DFT results

Within PET-OMat-S (machine-learned potential), TaCrMo4N6 in P3m1, trigonal is found to have a formation energy of -0.57 eV per atom.
W2TaReS8 in P-6m2 (+2% uniaxial strain along [11-20]) was studied in r2SCAN+D3(BJ), where its volume equals 18.5 Å³ per atom.
When SiC (F-43m) is measured, the smallest direct gap is 6.0 eV (3C, 298 K). Within HSE06@PBE, beta-silicon carbide is found to have a computed smallest direct gap of 5.768 eV.
RbCuFeF6 in C2/c was studied in PBE+U, where its largest spin moment on one atom equals 4.390 μB.
Experiment gives unstrained WO3 (P21/c) an electron mass of 0.9 m_e (298 K, approximate value). WO3 in Cmcm (+4.5% shear strain between [001] and [100]) was studied in PBE, where its mean electron effective mass equals 0.37 electron masses.
Within PBE, palladium ditelluride (PdTe2) in P-3m1, trigonal (biaxially strained by -2% in the (0001) plane) is found to have a density of states within about 0.2 eV of the Fermi level of 0.510 states/eV per atom and a mean in-plane stress, positive in tension of -2.296 GPa.
In the lab, LaScO3 (Pnma) shows a band gap of 6.0 eV (onset of optical conductivity). cubic perovskite LaScO3 in Pm-3m was studied in WC, where its computed band gap equals 2.78 eV.
Within PBEsol, Nb6TlIn in Pm-3, cubic (using the Nb6CdIn cell parameters) is found to have a mean distance to the nearest neighbour of 2.690 Å and a mean distance from the Tl site to its 12 nearest neighbours of 2.931 Å.